AlGaIn2S6 (space group P-6m2, No. 187) (pressurized to 1 GPa) was studied in r²SCAN, where its calculated smallest direct gap equals 0.841 eV.
BiCsO2 (space group C2/c, No. 15) was studied in AM05, where its lowest optical phonon at the zone centre (negative if imaginary) equals 51.86 cm⁻¹.
B1 lithium chloride (+1% isotropic strain within the (001) plane) was studied in CHGNet 0.3.0 (machine-learned potential), where its energy relative to the unstrained cell equals 0.565 meV/atom and its mean in-plane stress, positive in tension equals 0.458 GPa.
Within r²SCAN, Au2Sr (space group P6/mmm, No. 191) is found to have a volume of 25.5 Å³ per atom. As measured, Au2Sr (Imma) has a volume of 24.15 Å³/atom (diffraction).
Ge2Mn2O7Rb2 (space group P-31m, No. 162) was studied in PBE+U, where its net moment equals 0.00 μB per atom.
Within PET-OMat-S (machine-learned potential), ordered Hf0.5Ti0.5O2 (space group Pc, No. 7) is found to have a volume of 11.0 Å³ per atom.
Within MACE-MPA-0 (machine-learned potential), cubic gallium nitride (uniaxially strained by +1.5% along [111]) is found to have an energy relative to the unstrained cell of 2.792 meV/atom and a uniaxial stress, positive in tension of 5.118 GPa.
Ba2ZrSnO6 (space group P4/mmm) (P4/mmm order with 67% unlike pairs) was studied in rigid-ion Morse (force field), where its energy relative to the Fm-3m order equals 1.175 meV/atom.
Sr2SnTiO6 (space group P4/mmm) was studied in PBEsol, where its bulk modulus equals 170 GPa.
Within HSE06@PBE, HfSiO4 (hafnium silicate) (space group F-43m, No. 216) is found to have a calculated band gap of 6.38 eV. Experiment gives HfSiO4 (amorphous) a band gap of 6.0 eV.
Within HSE06@PBE, HfZrSe4 (space group Pc) (-2% biaxial strain in the (010) plane) is found to have a calculated smallest direct gap of 1.761 eV.
Mo2Ta2W (space group Fmmm, No. 69) (+3% isotropic strain within the (001) plane) was studied in PBEsol, where its density of states within about 0.2 eV of the Fermi level equals 0.564 states/eV per atom, its energy relative to the unstrained cell equals 32.47 meV/atom and its mean in-plane stress, positive in tension equals 10.20 GPa.
Within PBEsol, AlGaIn4P6 (space group Cm, No. 8) (uniaxially strained by +1.5% along [100]) is found to have a longest distance from P to its first shell of neighbours of 2.540 Å and a mean transverse strain of -0.498 %.
A freestanding sheet of Br4CuSb was studied in PBEsol, where its mean electron mass equals 0.34 electron masses.
Within PBE+D3(BJ), a freestanding sheet of MgO3Pb2 is found to have a calculated smallest direct gap of 2.817 eV.
Within PBEsol, a freestanding sheet of CrTe2 (chromium ditelluride) (uniaxially strained in-plane by +2%, normal to a shortest lattice vector) (remark: doubtful) is found to have an energy relative to the unstrained cell of 1.373 meV/atom.